Computed values

| Formula | Space group | System | Theory | Remark | Result | experimental value |
|---|---|---|---|---|---|---|
| MgTi2O4 | Fd-3m, no. 227 | uniaxial strain ε = +1% along [001] | r²SCAN | - | V/N 10.8 Å³/atom | - |
| Ba3La4O9 | R3, no. 146 | - | HSE06 | - | calculated band-gap energy 4.28 eV | - |
| Mn2OsSi | Pmmm, no. 47 | +2.4% (100) biaxial strain, out-of-plane dimension fixed | r²SCAN | doubtful: the run may have ended in a false, metastable or unconverged electronic or spin state; without LO-TO splitting | top zone-centre optical mode 338 1/cm | - |
| ordered NbSe0.5S1.5 | Cm, no. 8 | - | HSE06+D3(BJ) | - | calculated band-gap energy 0.00 eV | - |
| rock salt GaN | - | - | HISS | - | calculated band-gap energy 2.69 eV | GaN (P63mc): band gap 3.34 eV |
| NiPtPd8Bi2 | C2/m | - | PBEsol | - | polycrystalline longitudinal elastic wave velocity vl 4.105 km/s; speed of sound (shear waves, polycrystal) 1.688 km/s; ΘD (elastic) 227.1 K | - |
| ZrTa2Rh9 | P-3m1, no. 164 | uniaxial strain ε = -2% along [11-20] | PET-OMat-S (machine-learned potential) | without LO-TO splitting | top zone-centre optical mode 248 1/cm | - |
| TiMoSSe3 | P3m1, no. 156 | - | SCAN | doubtful: it includes the strain energy of another functional's geometry | E_form -0.97 eV/atom | - |
| Sb3GaSe4Te2 | Cm, no. 8 | - | PET-OMAD-S+D3(BJ) (machine-learned potential) | - | Poisson's ratio νH in the Hill approximation 0.333 | - |
| BeZnGe2N4 | I-4 | - | BEEF-vdW | without LO-TO splitting | top zone-centre optical mode 720 1/cm | - |
| Cd2Zn3Se3Te2 | R3m | -1% biaxial strain in the (11-20) plane | HISS+SOC | - | calculated minimum direct energy gap 0.995 eV; E_strain 1.716 meV atom⁻¹; average in-plane stress (tensile positive) -1.008 GPa | - |
| W2VSe4Te2 | P3m1, no. 156 | - | r2SCAN+rVV10 | - | calculated band-gap energy 0.00 eV | - |
| BeZnCd2S4 | P-42m | - | PBEsol+D3(BJ) | - | speed of sound (shear waves, polycrystal) 2.471 km/s; ΘD (elastic) 305.5 K | - |
| CaMg2Sb2O8 | P-3, no. 147 | - | PBEsol | - | Hill shear modulus 18.84 GPa; VRH-averaged elastic modulus E 52.01 GPa; elastic constant C11 122.1 GPa; elastic constant C12 64.53 GPa; elastic constant C13 46.10 GPa | - |
| Ba2AlNbO6 | Fm-3m | - | rSCAN | doubtful | effective mass of electrons 1.07 mₑ | - |
| KN3 | R-3m, no. 166 | - | MVS | - | hole effective mass (harmonic mean over directions) 2.516 mₑ | - |